DFT results

r2SCAN predicts that TiPtSi (#62) (+1.2% biaxial strain in the (100) plane) has a computed VBM–CBM gap of 0.00 eV.

PBE predicts that cubic strontium tin oxide (#221) has a bulk modulus B of 142 GPa.

PBEsol+U gives vanadium(II) oxide (VO) (#166) (-0.5% uniaxial strain along [0001]) a total magnetic moment per atom of 0.00 μB/atom.

r2SCAN predicts that HfSnSi2O8 (#6) (+1% biaxial strain in the (001) plane) has a direction-averaged hole mass m_h (harmonic mean) of 1.690 m₀.

PBE predicts that Zr2TiO6 (P-3m1) (at 6 GPa) has an a-axis length of 3.551 Å, a unit-cell parameter c of 8.533 Å, a theoretical density of 5.815 g/cm^3, a mean NN distance of 2.114 Å, a d_min(Zr–first shell) of 2.161 Å and a distance from zirconium to the furthest atom in its first coordination sphere of 2.249 Å.

MACE-MPA-0 (machine-learned potential) gives H-LaBO3 (P21/m) an atomic volume of 13.3 Å³/atom. Experiment gives it a volume of 12.86 Å³/atom (diffraction).

PBEsol gives indium mononitride (InN) (#187) an atomic volume of 13.1 Å³/atom. Experimentally, InN (P63mc) has a volume of 15.39 Å³/atom (diffraction).

PBE gives δ-WN (P-6m2) a theoretical density of 15.83 g/cm^3, a mean NN distance of 2.205 Å, an a-axis length of 2.869 Å, a unit-cell parameter c of 2.911 Å and a mean distance d_avg of the 6 nearest atoms from the W site of 2.205 Å. Measurements on WN (P-6m2) find a density of 15940 kg/m³ (hexagonal) and a = 2.893, c = 2.826 Å (delta, hexagonal).

r2SCAN predicts that Zr2Mo2C3Si (#186) (+1.5% uniaxial strain along [1-100], other dimensions held) has a computed VBM–CBM gap of 0.00 eV.

MACE-MPA-0 (machine-learned potential) gives Ti2Cd (#139) a frequency of the lowest Γ-point optical mode (negative values denote imaginary frequencies) of 106.2 cm-1.

PBE predicts that orthorhombic barium silicide (#62) has an a-axis length of 9.045 Å, a lattice parameter b of 6.755 Å, a unit-cell parameter c of 11.59 Å, a theoretical density of 3.631 g/cm^3, a mean NN distance of 2.748 Å and a shortest interatomic distance involving Ba of 3.397 Å. When BaSi2 (Pnma) is measured, a = 8.92, b = 6.75, c = 11.57 Å (diffraction, on the paper's own axes) and the density is 3.54 g/cm³ (orthorhombic BaSi2 type).

PET-OMAD-S (machine-learned potential) gives tantalum monophosphide (TaP) (#187) (on the lattice of MoP) an elastic constant C44 of 271.8 GPa.